First-principles data

Q: What does HSE06 give for monoclinic strontium aluminate (under biaxial strain of -1.5% in the (100) plane, other dimensions fixed)?
A: The theoretical energy gap is 6.1 eV.
When unstrained SrAl2O4 (P21) is measured, the optical gap is 6.5 eV (onset of fundamental absorption in VUV spectra).

Q: What does r2SCAN+D3(BJ) give for NbPt₂SSe₅ in P3m1?
A: The ρ_calc is 7.836 g/cm3, the average nearest-neighbor distance ⟨d_NN⟩ is 2.517 Å, the cell parameter a is 3.616 Å, the unit cell dimension c is 17.03 Å and the average distance from the Nb site to its 6 nearest neighbors is 2.623 Å.

Task: estimate the LDA result for palladium(II) bromide in Pa3̄.
Answer: incompressibility 88 GPa

Q: What does r²SCAN give for ordered Mg₀.₂₅Zn₀.₇₅S₀.₅Se₀.₅ in R3m?
A: The formation energy from the elements is -1.0 eV atom⁻¹.

Task: estimate the GGA-PBEsol result for Mn₂CoPt in P4/mmm.
Answer: electronic DOS in a window of about ±0.2 eV centered on the Fermi energy 0.598 states/eV per atom, spin polarization near the Fermi level 62.01 % and highest spin moment of any atom 3.339 Bohr magnetons

Task: estimate the r²SCAN result for NaBiS2 in Cm (remark: doubtful).
Answer: hole effective mass (harmonic mean over directions) 1.003 m₀

Task: estimate the BEEF-vdW result for HfAgZn₆ in P4/mmm.
Answer: electronic DOS in a window of about ±0.2 eV centered on the Fermi energy 0.341 states/eV per atom

Task: estimate the r²SCAN result for Ca3Ti2O7 in Cmc21.
Answer: longest O–neighbour distance in the first coordination sphere 1.999 Å

Task: estimate the BEEF-vdW result for Mg₂NiGa₃ in R3̄m (remark: doubtful: it includes the strain energy of another functional's geometry).
Answer: formation energy from the elements -0.2 eV atom⁻¹

Q: What does rigid-ion Morse (force field) give for MgAl2O4 in R3m (-3.6% uniaxial strain along [11-20], other dimensions held)?
A: The E_strained − E_unstrained is 14.10 meV per atom and the tension-positive uniaxial stress is -13.85 GPa.

Task: estimate the PET-OMat-S (machine-learned potential) result for AuPd₄ in R3̄m (remark: without LO-TO splitting).
Answer: highest optical phonon frequency at Γ 202 cm^-1

Q: What does r²SCAN give for Ge₃AsO₄F₃ in R3 (at p = 4 GPa)?
A: The relative volume variation is -15.65 %.

Task: estimate the HSE06 result for CsCaSbCl₆ in P312 (under biaxial strain of +1% in the (0001) plane, other dimensions fixed).
Answer: photon energy at which the absorption coefficient reaches 10 μm⁻¹ 4.485 eV, optical reflectivity at a wavelength of 589 nm 7.533 %, refractive index n (λ = 589 nm) 1.757, extinction coefficient κ (λ = 589 nm) 0.000, refractive index n (λ = 193 nm) 2.359 and extinction coefficient κ (λ = 193 nm) 0.614

Task: estimate the r²SCAN result for NbMn₃Ga₂C₂ in P3m1 (alternating spin-up and spin-down (112̄0) planes).
Answer: electronic DOS in a window of about ±0.4 eV centered on the Fermi energy 0.509 states/eV per atom and highest spin moment of any atom 2.424 Bohr magnetons

Task: estimate the GGA-PBEsol result for CaAgSb in Pnma ((001) plane strained biaxially by +1%).
Answer: optical reflectivity at a wavelength of 589 nm 48.17 %, refractive index n (λ = 589 nm) 4.567, extinction coefficient κ (λ = 589 nm) 2.063, refractive index n (λ = 193 nm) 1.242 and extinction coefficient κ (λ = 193 nm) 1.802

Task: estimate the revPBE0 result for potassium niobate in Amm2 (remark: doubtful: a reported test of magnetic order or of stability may not show what is said of it).
Answer: theoretical smallest valence-to-conduction band gap at the same k-point 5.309 eV